BaPd2PSb (P4mm) was studied in DFT (PBEsol), where its C44 equals 29.64 GPa.
Pb₃Ge₅ (P3m1, no. 156) was studied in PET-OMat-S (machine-learned potential), where its C44 equals 15.71 GPa.
Within MACE-MPA-0 (machine-learned potential), MnCuZnAl (P4mm, no. 99) is found to have a C44 of 90.32 GPa, a VRH Poisson's ratio of 0.312, an aggregate compressional wave velocity VP of 5.334 km/s, a shear sound speed (polycrystalline) of 2.789 km/s and a Debye temperature from elastic constants of 393.2 K.
Within SevenNet-0 (machine-learned potential), SrZrS₂F₂ (P4mm, no. 99) is found to have a C44 of 35.27 GPa.
B2 AuZn (Pm3̄m, no. 221) was studied in BLYP, where its C44 equals 18.27 GPa and its VRH Poisson's ratio equals 0.453. Measurements on it find a C44 of 66.6 GPa (single crystal, 0 K, resonant ultrasound spectroscopy).
Within DFT (PBEsol), rock-salt cadmium(II) telluride (lattice fixed to that of HgTe) is found to have a C44 of 15.05 GPa, a VRH Poisson's ratio of 0.333, an aggregate compressional wave velocity VP of 3.386 km/s, a shear sound speed (polycrystalline) of 1.694 km/s and a Debye temperature from elastic constants of 188.2 K. Experimentally, unstrained CdTe (F-43m) has a longitudinal speed of sound of 3.08 km/s and a Debye temperature of 160.8 K (from elastic constants, limit T to 0 K). Experimentally, unstrained CdTe (zincblende, F-43m) has a Poisson's ratio of 0.41 and a transverse speed of sound of 1.7 km/s (300 K).
Within SevenNet-0 (machine-learned potential), Zn₂GaAl₃O₈ (R3̄m, no. 166) is found to have a C44 of 70.27 GPa, a VRH Poisson's ratio of 0.302, an aggregate compressional wave velocity VP of 7.764 km/s, a shear sound speed (polycrystalline) of 4.132 km/s and a Debye temperature from elastic constants of 637.6 K.
Ba₃V₂O₇ (I4/mmm, no. 139) was studied in DFT (PBE), where its C44 equals 51.25 GPa, its maximum spin magnetic moment on a single atom equals 0.742 μ_B, its VRH Poisson's ratio equals 0.272, its aggregate compressional wave velocity VP equals 5.561 km/s, its shear sound speed (polycrystalline) equals 3.110 km/s and its Debye temperature from elastic constants equals 427.5 K.
HfTiTaN₃ (P3m1, no. 156) was studied in SevenNet-l3i5 (machine-learned potential), where its C44 equals 114.0 GPa, its VRH Poisson's ratio equals 0.358, its aggregate compressional wave velocity VP equals 5.766 km/s, its shear sound speed (polycrystalline) equals 2.709 km/s and its Debye temperature from elastic constants equals 411.4 K.
elemental tantalum (Ta) (Im3̄m, no. 229) was studied in DFT (PBEsol), where its C44 equals 75.03 GPa, its VRH Poisson's ratio equals 0.355, its aggregate compressional wave velocity VP equals 4.188 km/s, its shear sound speed (polycrystalline) equals 1.983 km/s and its Debye temperature from elastic constants equals 255.1 K. Measurements on it find a C44 of 82.5 GPa (single crystal), a Poisson's ratio of 0.342 (fiber), a longitudinal speed of sound of 4100 m/s (bcc), a transverse speed of sound of 2 km/s (293 K) and a Debye temperature of 247 K (extrapolated to infinite temperature).
Within PET-MAD-S 1.6+D3(BJ) (machine-learned potential), Hf₂ZrS₃Se₃ (P3m1, no. 156) is found to have a C44 of 9.45 GPa and a VRH Poisson's ratio of 0.216.
nickel(III) phosphate (NiPO₄) (P3₁21, no. 152) was studied in MACE-MPA-0 (machine-learned potential), where its C44 equals 22.86 GPa, its VRH Poisson's ratio equals 0.227, its aggregate compressional wave velocity VP equals 4.061 km/s, its shear sound speed (polycrystalline) equals 2.413 km/s and its Debye temperature from elastic constants equals 327.8 K.
Within DFT (PBE), bismuth nickel oxide (BiNiO₃) (R3c, no. 161) is found to have a C44 of 60.54 GPa, a maximum spin magnetic moment on a single atom of 0.647 μ_B, a VRH Poisson's ratio of 0.305, an aggregate compressional wave velocity VP of 4.700 km/s, a shear sound speed (polycrystalline) of 2.491 km/s and a Debye temperature from elastic constants of 364.4 K. When BiNiO3 (P-1) is measured, the ordered moment is 1.76 μB (for Ni, 5 K, neutron powder diffraction).
Hg6Se5Te (P3m1) was studied in Stillinger-Weber (force field), where its C44 equals 16.10 GPa, its VRH Poisson's ratio equals 0.342, its aggregate compressional wave velocity VP equals 2.958 km/s, its shear sound speed (polycrystalline) equals 1.450 km/s and its Debye temperature from elastic constants equals 157.8 K.
Within DFT (PBEsol), cubic RbPbBr3 (Pm-3m) is found to have a C44 of 3.24 GPa and a VRH Poisson's ratio of 0.333.
Within MACE-MPA-0 (machine-learned potential), Al3PAsSb (P3m1) (on the lattice of Ga3PAsSb) is found to have a C44 of 28.15 GPa, a VRH Poisson's ratio of 0.295, an aggregate compressional wave velocity VP of 5.532 km/s, a shear sound speed (polycrystalline) of 2.982 km/s and a Debye temperature from elastic constants of 340.4 K.
Within PET-OMat-S (machine-learned potential), TaMoC2 (P-6m2) is found to have a C44 of 105.2 GPa, a VRH Poisson's ratio of 0.349, an aggregate compressional wave velocity VP of 5.938 km/s, a shear sound speed (polycrystalline) of 2.859 km/s and a Debye temperature from elastic constants of 410.7 K.
GaAl2PAs2 (I-4m2) was studied in PET-OMAD-S (machine-learned potential), where its C44 equals 50.15 GPa, its VRH Poisson's ratio equals 0.272, its HV (empirical estimate) equals 5.767 GPa, its aggregate compressional wave velocity VP equals 5.641 km/s, its shear sound speed (polycrystalline) equals 3.156 km/s and its Debye temperature from elastic constants equals 373.4 K.
NbV (Pm3̄m, no. 221) was studied in DFT (PBE), where its C44 equals 12.84 GPa, its VRH Poisson's ratio equals 0.433, its aggregate compressional wave velocity VP equals 5.276 km/s, its shear sound speed (polycrystalline) equals 1.814 km/s and its Debye temperature from elastic constants equals 243.8 K. In the lab, Nb0.5V0.5 (alloy, Im-3m) shows a Debye temperature of 305 K (calorimetric). In the lab, NbV (alloy, Im-3m) shows a Poisson's ratio of 0.381 (Hill average of constants from in-situ neutron diffraction).
Within DFT (PBEsol), GaIn₅P₃As₃ (P3m1, no. 156) is found to have a C44 of 25.08 GPa, a VRH Poisson's ratio of 0.291, a HV (empirical estimate) of 4.524 GPa, an aggregate compressional wave velocity VP of 4.444 km/s, a shear sound speed (polycrystalline) of 2.414 km/s and a Debye temperature from elastic constants of 271.1 K.
K2CdZnP2 (P-6m2) was studied in PET-MAD-S 1.6 (machine-learned potential), where its C44 equals 17.54 GPa, its VRH Poisson's ratio equals 0.227, its aggregate compressional wave velocity VP equals 4.659 km/s, its shear sound speed (polycrystalline) equals 2.768 km/s and its Debye temperature from elastic constants equals 307.9 K.
Within SevenNet-l3i5 (machine-learned potential), TiSiC₂ (P3m1, no. 156) is found to have a C44 of 19.13 GPa, a VRH Poisson's ratio of 0.368, an aggregate compressional wave velocity VP of 7.826 km/s, a shear sound speed (polycrystalline) of 3.576 km/s and a Debye temperature from elastic constants of 529.1 K.
CdMg₃S₂Se₂ (P3m1, no. 156) was studied in PET-OMAD-S (machine-learned potential), where its C44 equals 12.77 GPa.
TiSn₂S₆ (P3̄m1, no. 164) was studied in PET-OMat-S+D3(BJ) (machine-learned potential), where its C44 equals 5.98 GPa and its VRH Poisson's ratio equals 0.279.
TiNbCo₄Al₂ (R3̄m, no. 166) was studied in PET-OMat-S (machine-learned potential), where its C44 equals 104.6 GPa.
Mg₂Zn₂S₃Se (P3m1, no. 156) (lattice fixed to that of Cd₂Zn₂S₃Se) was studied in PET-OMat-S (machine-learned potential), where its C44 equals 18.92 GPa, its VRH Poisson's ratio equals 0.274, its aggregate compressional wave velocity VP equals 4.898 km/s, its shear sound speed (polycrystalline) equals 2.734 km/s and its Debye temperature from elastic constants equals 314.3 K.
CsLi₆BiO₆ (R3̄m, no. 166) was studied in MACE-MPA-0 (machine-learned potential), where its C44 equals 51.43 GPa, its VRH Poisson's ratio equals 0.236, its aggregate compressional wave velocity VP equals 5.743 km/s, its shear sound speed (polycrystalline) equals 3.377 km/s and its Debye temperature from elastic constants equals 489.6 K.
Within PET-OMat-S (machine-learned potential), Pb₂GaVO₆ (P4/mmm, no. 123) is found to have a C44 of 83.63 GPa, a VRH Poisson's ratio of 0.286, an aggregate compressional wave velocity VP of 5.437 km/s, a shear sound speed (polycrystalline) of 2.978 km/s and a Debye temperature from elastic constants of 429.6 K.
Within DFT (PBEsol), copper (Cu) is found to have a C44 of 104.0 GPa. In the lab, Cu (Fm-3m) shows a C44 of 75 GPa (single crystal, 300 K).
AuCu5I6 (P3m1) was studied in MACE-MPA-0 (machine-learned potential), where its C44 equals 10.15 GPa.
Within PET-MAD-S 1.6 (machine-learned potential), InCuSn (I4/mmm, no. 139) is found to have a C44 of 14.73 GPa, a VRH Poisson's ratio of 0.362, an aggregate compressional wave velocity VP of 3.327 km/s, a shear sound speed (polycrystalline) of 1.548 km/s and a Debye temperature from elastic constants of 187.9 K.
Within MACE-MPA-0 (machine-learned potential), AuAg₉In₂ (P4/mmm, no. 123) is found to have a C44 of 32.43 GPa, a VRH Poisson's ratio of 0.374, an aggregate compressional wave velocity VP of 3.186 km/s, a shear sound speed (polycrystalline) of 1.429 km/s and a Debye temperature from elastic constants of 181.0 K.